Computed values

- chrysene (C<sub>18</sub>H<sub>12</sub>), at 2 GPa: rVV10 calculated band gap 2.10 eV [observed: C18H12 (C2/c) at ambient pressure: optical gap 3.3 eV (20 K, transmission EELS)]
- tetragonal Ba<sub>2</sub>SrSn<sub>2</sub>O<sub>7</sub> in I4/mmm, #139, at 15 GPa: HSE06 calculated band gap 4.75 eV
- orthorhombic Ta<sub>3</sub>Ti<sub>2</sub>W<sub>3</sub> in Immm, #71, uniaxial strain ε = +0.8% along [001]: HISS calculated band gap 0.00 eV
- triclinic C<sub>20</sub>H<sub>10</sub>N<sub>2</sub> in P-1, #2, at 4 GPa: r2SCAN+D3(BJ) calculated band gap 0.72 eV